Simulation summary

The (001) face of tantalum nitride (Ta4N5) (space group I4/m, No. 87) (6.4 Å film) was studied in r2SCAN, where its work function equals 2.70 eV.

Within PBE+D2, the (010) face of TiMo intermetallic (space group Cmmm, No. 65) (11.7 Å film) is found to have a work function of 4.58 eV.

Within PBEsol, a stage-1 LiC6(10-10) slab (11.2 Å film) is found to have a work function of 5.53 eV.

The (100) face of titanium silicide (TiSi) (space group Cmmm, No. 65) (3.6 Å film) was studied in BLYP, where its work function equals 3.02 eV.

Experimentally, the (110) surface of Nb (Im-3m) has a work function of 4.63 eV ((110) face). The (110) surface of Nb (space group Im-3m) (7.0 Å film) was studied in PBE, where its work function equals 4.57 eV.

A sheet of ReWS4 (space group Pm) (2 layers) was studied in PBE, where its work function equals 4.28 eV.

When the (001) surface of TiC (Fm-3m) is measured, the work function is 3.8 eV ((001) face, experiment quoted from Oshima et al.). Within BLYP, a rocksalt TiC(001) slab (space group Fm-3m, No. 225) (12.9 Å film) is found to have a work function of 4.26 eV.

Within PBEsol, an ordered Hf0.5Zr0.5Se2(11-20) slab (space group R-3m, No. 166) (5.0 Å film) (remark: doubtful) is found to have a work function of 4.85 eV.

Within optB88-vdW, the (10-10) surface of L11 NiCu (space group R-3m) (5.0 Å film) is found to have a work function of 4.84 eV.

In experiments on NiSi2 (Fm-3m), the work function is 5.03 eV. a fluorite-type NiSi2(110) slab (3.8 Å film) was studied in PBE, where its work function equals 4.34 eV.

A (110) film of LuAuSn (about 7 Å thick) was studied in LDA, where its work function equals 4.48 eV.

In experiments on Ni (Fm-3m), the work function is 5.01 eV (outgassed surface, photoelectric threshold). Within PBE, a hcp Ni(10-10) slab (space group P63/mmc, No. 194) (4.3 Å film) is found to have a work function of 4.98 eV.

an ordered Zr0.5Ti0.5Si(010) slab (space group Pmn21, No. 31) (13.5 Å film) was studied in r2SCAN, where its work function equals 2.53 eV.

Within LDA, a sheet of NbMoS4 (space group Cm) (3 layers) is found to have a work function of 6.30 eV.

Within PBEsol, the (11-20) surface of GeSiCSn (space group P3m1) (5.6 Å film) is found to have a work function of 4.96 eV.

Within PBE, a L12 Au3Ni(111) slab (11.5 Å film) is found to have a work function of 5.18 eV.

Within optB88-vdW, the (10-10) surface of Pd6GeSi2 (space group P-62m) (11.3 Å film) is found to have a work function of 4.75 eV.

Within PBEsol, the (100) face of PdPtSn8 intermetallic (space group C222, No. 21) (12.9 Å film) is found to have a work function of 4.26 eV.

Within AM05, an ordered W0.8Mo0.2(0001) slab (space group R-3m, No. 166) (13.6 Å film) is found to have a work function of 3.79 eV.

Within PBEsol, a thin film exposing the (100) face of TaW intermetallic (about 11 Å thick) is found to have a work function of 4.15 eV.

The (001) surface of RhO2 (space group P42/mnm) (7.7 Å film) was studied in PBE, where its work function equals 5.28 eV.

Experiment gives C (P63/mmc) a work function of 4.8 eV (film, 7 layers, Kelvin probe force microscopy in ultra-high vacuum). A freestanding sheet of graphite (C) (space group P63/mmc, No. 194) (1 layer) was studied in r2SCAN (remark: doubtful), where its work function equals 4.30 eV.

Within LDA, a freestanding sheet of tantalum molybdenum sulfide (Ta4MoS10) (space group Cm, No. 8) (2 layers) is found to have a work function of 6.10 eV.

A freestanding sheet of As4P3I3 (space group Cm, No. 8) (4 layers) was studied in PBE+D4 (remark: doubtful: the k-mesh, or the interpolation on it, may be too coarse), where its work function equals 5.18 eV.